Calculated properties

* C15 lanthanum dialuminide: HISS calculated E_gap 0.00 eV [experiment: band gap 0 eV (a metal, no gap)]